Formula & Symmetry & Case & Method & Remark & Result & experiment \\
\hline
MgCu4Sn-type MgPrNi$_{4}$ & - & - & PBEsol & - & lattice parameter along the a axis 6.920 Å & - \\
LaYSc$_{2}$O$_{6}$ & Pmn2$_{1}$ & - & HSE06 & - & lattice parameter along the a axis 7.994 Å; b 5.754 Å; unit-cell edge length c 5.541 Å; mass per unit volume 5.391 g/cm³; avg. NN distance r$_{NN}$ 2.133 Å; min. internuclear distance 2.077 Å & - \\
YScCu & P31m & - & r²SCAN & - & lattice parameter along the a axis 6.991 Å; unit-cell edge length c 4.746 Å & - \\
Hf3TaMn4 & P4/mmm & Bi substituting for Ta, 1 in 4 & r²SCAN & - & lattice parameter along the a axis 3.143 Å; unit-cell edge length c 12.60 Å; ⟨d$_{NN}$⟩ (dopant site, 8-fold coordination) 2.731 Å; change in average atomic volume 1.013 % & - \\
Pb2CdS3 & P-3m1 & - & r²SCAN & - & lattice parameter along the a axis 4.098 Å; unit-cell edge length c 10.06 Å & - \\
Hf$_{4}$Zr$_{2}$CN$_{5}$ & C2/m & - & r²SCAN & - & lattice parameter along the a axis 5.589 Å; b 9.701 Å; unit-cell edge length c 5.595 Å; mass per unit volume 11.37 g/cm³; avg. NN distance r$_{NN}$ 2.258 Å; conventional unit cell angle β 109.6 deg & - \\
W3Mo3Pt2 & P4mm & Ga substituting for Pt (next to 4 Mo and 8 W), 1 in 8 & r²SCAN & - & lattice parameter along the a axis 3.955 Å; unit-cell edge length c 7.910 Å; ⟨d$_{NN}$⟩ (dopant site, 12-fold coordination) 2.794 Å; change in average atomic volume -0.177 % & - \\
magnesium silicide (Mg$_{2}$Si) & P$\bar{6}$2m & - & PBEsol & - & lattice parameter along the a axis 7.015 Å; unit-cell edge length c 4.083 Å & - \\
Na$_{2}$ThAs$_{2}$ & P$\bar{3}$m1 & - & HSE06 & - & lattice parameter along the a axis 4.474 Å; unit-cell edge length c 7.590 Å; mass per unit volume 5.399 g/cm³; avg. NN distance r$_{NN}$ 2.919 Å; min. internuclear distance 2.895 Å & - \\
Bi$_{3}$Te$_{2}$S & P$\bar{3}$m1 & - & r2SCAN+D3(BJ) & - & lattice parameter along the a axis 4.321 Å; unit-cell edge length c 23.88 Å & a = 4.316, c = 23.43 Å (X-ray diffraction) \\
Mg3SeTe2 & Cc & - & HSE06 & - & lattice parameter along the a axis 7.701 Å; b 13.35 Å; unit-cell edge length c 7.689 Å & - \\
NaNbS$_{6}$ & Cc & substitutional Te on the S site ($\mathrm{Te_{S}}$) (site 1 of 6), 1 in 24 & HSE06 & - & lattice parameter along the a axis 7.683 Å; b 13.08 Å; unit-cell edge length c 7.241 Å; avg. dopant–NN distance 2.379 Å; change in average atomic volume 2.199 % & - \\
Li$_{3}$AgGa$_{2}$Al$_{3}$ & P$\bar{6}$2m & - & r²SCAN & - & lattice parameter along the a axis 7.474 Å; unit-cell edge length c 2.975 Å; mass per unit volume 4.028 g/cm³; avg. NN distance r$_{NN}$ 2.670 Å; Ag–neighbour distance averaged over the 11 closest atoms 2.769 Å & - \\
RbKCd2As2 & P-3m1 & - & HSE06 & - & lattice parameter along the a axis 4.553 Å; unit-cell edge length c 10.54 Å; mass per unit volume 4.383 g/cm³; avg. NN distance r$_{NN}$ 2.990 Å; As–neighbour distance averaged over the 3 closest atoms 2.629 Å & - \\
Te3SeO8 & Pm & - & HSE06+D3 & doubtful: two programs disagree under rev-vdW-DF2 & lattice parameter along the a axis 4.328 Å; Se–neighbour distance averaged over the 3 closest atoms 1.724 Å & - \\
In$_{2}$CS & R$\bar{3}$m & - & r²SCAN & - & lattice parameter along the a axis 3.575 Å; unit-cell edge length c 18.33 Å; mass per unit volume 6.720 g/cm³; avg. NN distance r$_{NN}$ 2.491 Å; In–neighbour distance averaged over the 6 closest atoms 2.579 Å & - \\
Sn$_{6}$Ge$_{14}$As & Cm & close pair & r²SCAN & - & lattice parameter along the a axis 7.261 Å; b 12.57 Å; unit-cell edge length c 24.53 Å; minimum distance between the two arsenic atoms 2.862 Å & - \\
ordered ZrS$_{1.5}$Te$_{0.5}$ & C2/m & substitutional As on the S site ($\mathrm{As_{S}}$) (site 2 of 3), 1 in 18 & r2SCAN+D3(BJ) & - & lattice parameter along the a axis 14.18 Å; b 3.710 Å; unit-cell edge length c 13.02 Å; ⟨d$_{NN}$⟩ (dopant site, 3-fold coordination) 2.625 Å; change in average atomic volume -0.230 % & - \\
Ag$_{6}$Cu & R$\bar{3}$ & - & r²SCAN & - & lattice parameter along the a axis 7.565 Å; unit-cell edge length c 6.994 Å & - \\
LaPd$_{8}$Cu$_{4}$ & C2/m & - & r²SCAN & - & lattice parameter along the a axis 10.21 Å; b 8.906 Å; unit-cell edge length c 4.988 Å & - \\
Sc$_{4}$InSnC$_{2}$ & P$\bar{6}$m2 & - & r²SCAN & - & lattice parameter along the a axis 3.363 Å; unit-cell edge length c 15.02 Å; mass per unit volume 4.937 g/cm³; avg. NN distance r$_{NN}$ 2.515 Å; min. internuclear distance 2.280 Å & - \\
V4InC2Sb & P-6m2 & Zn substituting for In, 1 in 4 & r²SCAN & - & lattice parameter along the a axis 3.094 Å; unit-cell edge length c 12.79 Å; ⟨d$_{NN}$⟩ (dopant site, 12-fold coordination) 2.985 Å; change in average atomic volume -1.621 % & - \\
Cs$_{2}$Cu$_{3}$HfF$_{12}$ & R$\bar{3}$m & - & r²SCAN & not the ground state & lattice parameter along the a axis 7.129 Å; unit-cell edge length c 20.51 Å & a = 7.163, c = 20.49 Å (295 K) \\
FeCo$_{2}$Ni & P4/mmm & substitutional Cr on the Fe site ($\mathrm{Cr_{Fe}}$), 1 in 8 & PBEsol & doubtful & lattice parameter along the a axis 3.478 Å; unit-cell edge length c 3.481 Å; ⟨d$_{NN}$⟩ (dopant site, 12-fold coordination) 2.446 Å; change in average atomic volume -0.466 % & - \\